DFT results

According to r2SCAN meta-GGA, KCdInCl6 (space group P312, no. 149) (keeping the RbCdInCl6 lattice) has a C33 of 10.89 GPa, a C44 of 4.91 GPa, a Poisson's ratio (Voigt–Reuss–Hill average) of 0.288, a longitudinal acoustic velocity (polycrystalline average) of 2.714 km s⁻¹, a speed of sound (shear waves, polycrystal) of 1.482 km s⁻¹ and a ΘD (elastic) of 155.8 K.

At the HSE06 hybrid DFT level, VCu3 (space group P6_3/mmc, no. 194) (remark: not the ground state) shows a speed of sound (shear waves, polycrystal) of 2.362 km s⁻¹ and a ΘD (elastic) of 333.7 K.

At the DFT (PBEsol) level, Ti2CrCN2 (space group Fmm2, no. 42) (under 8 GPa) shows a mean atomic volume of 8.9 Å3/atom.

At the DFT (PBEsol) level, ZnWSe4 (space group P2/c, no. 13) shows a lowest optical-branch frequency at the BZ center (negative for an imaginary mode) of 18.35 1/cm.

At the optB86b-vdW level, ordered CaAuGa1.5Al0.5 (space group Cm, no. 8) (remark: doubtful: it includes the strain energy of another functional's geometry) shows a ΔHf of -0.62 eV atom⁻¹.

At the SevenNet-l3i5 (machine-learned potential) level, LaZnAg3Si2 (space group Amm2, no. 38) shows a compression modulus of 89 GPa.

According to PET-OMat-S (machine-learned potential), Ta2NbSbO10 (space group Cm, no. 8) (remark: without LO-TO splitting) has a top zone-centre optical mode of 940 1/cm.

According to HSE06 hybrid DFT, Sn3Si3N8 (space group C2) (+0.5% uniaxial strain along [001]) has a me* of 0.29 m_e.

According to PET-OMat-S (machine-learned potential), TaVO5 (space group Pmc2_1, no. 26) (remark: doubtful: it relaxed to a cell whose proportions differ from the given one's by over 8%) has a mean atomic volume of 16.3 Å3/atom. Experiment gives TaVO5 (Pnma) a volume of 16.19 Å³/atom (diffraction).

At the r2SCAN meta-GGA level, Mn3FePdNi3 (space group P4mm, no. 99) shows a mean atomic volume of 12.8 Å3/atom.

At the r2SCAN+D3(BJ) level, C6H6AlIO2 (space group P-1, no. 2) (under 2 GPa) shows a mean atomic volume of 10.8 Å3/atom.

At the PBEsol+DMFT level, SrPbLa2CoTe2O12 (space group R3) shows a largest long-lived d-shell local moment in the paramagnetic state of 2.858 μB and a largest instantaneous d-electron local moment of 2.887 μB.